Computed values

Compound & Symmetry & Case & Method & Remark & Cell volume per atom [Å³/atom] & experimental value \\
\hline
ordered Ga0.5Al0.5N & R-3m, #166 & - & SCAN & - & 8.8 & - \\
ordered W0.5Mo0.5Se3 & P4/mmm, #123 & - & PET-OMAD-S (machine-learned potential) & - & 29.1 & - \\
Ba2CdGeO5 & Pmm2 & - & r²SCAN & - & 16.9 & - \\
Cu2FeH6 & Fm-3m, #225 & - & r²SCAN & - & 6.3 & - \\
ordered CGe0.5Si0.5 & R3m, #160 & - & GFN1-xTB (tight binding) & - & 11.8 & - \\
Nb5Si3 & I4/mcm & - & GGA-PBE & - & 16.2 & volume = 16.03 Å³/atom (diffraction) \\
1T-platinum(IV) sulfide & - & - & rev-vdW-DF2 & - & 18.1 & volume = 18.26 Å³/atom (diffraction) \\
AlBNSb & Pmm2 & - & vdW-DF-C09 & - & 16.1 & - \\
NiPd & R-3m, #166 & - & SevenNet-l3i5 (machine-learned potential) & - & 13.4 & - \\
Ba2FeNbO6 (BFN) & P4/mmm, #123 & -1.5% (001) biaxial strain & LDA+U & not the ground state; doubtful & 12.9 & - \\
In2GaAlSb4 & Fmm2, #42 & - & vdW-DF & - & 35.3 & - \\
ordered Mo0.5W0.5O3 & P4/mmm, #123 & - & DFT-LDA & - & 13.4 & - \\
wurtzite indium(III) nitride & - & - & GGA-PBEsol & - & 15.4 & volume = 15.39 Å³/atom (diffraction) \\
SiS2-type beryllium bromide & - & uniaxial strain ε = +1.5% along [001] & PBE+D3(BJ) & - & 26.5 & unstrained BeBr2 (Ibam): volume = 26.77 Å³/atom (diffraction) \\
Ti3IrSi4 & Pm & - & GGA-PBEsol & - & 14.1 & - \\
SnO2 (stannic oxide) & P3221, #154 & - & PBE+D3(BJ) & - & 16.4 & SnO2 (P42/mnm): volume = 11.92 Å³/atom (diffraction) \\
Fe4Zr2Ge5 & Ibam & - & GGA-PBE & - & 15.0 & - \\
PbZnTe2 & P3m1, #156 & - & rev-vdW-DF2 & - & 36.3 & - \\
Co2NiSn6 & P-3m1, #164 & - & PET-OMat-S (machine-learned potential) & - & 20.0 & - \\
Fe4Co3Pd & P4/mmm & P4/mmm order with 33% unlike pairs & EAM (force field) & - & 11.8 & - \\
Ta2Nb4AsP5 & Cm & - & PET-MAD-S 1.6 (machine-learned potential) & - & 16.1 & - \\
Y3Ni13B2 & P6/mmm, #191 & under 1.5 GPa pressure & PET-OMat-S (machine-learned potential) & - & 12.6 & - \\
rutile niobium dioxide & - & - & MACE-MPA-0 (machine-learned potential) & - & 12.2 & NbO2 (I41/a): volume = 11.59 Å³/atom (diffraction) \\
BaAg2SnS4 & I222, #23 & +0.5% (001) biaxial strain & r²SCAN & - & 25.5 & unstrained BaAg2SnS4 (I222): volume = 24.78 Å³/atom (diffraction) \\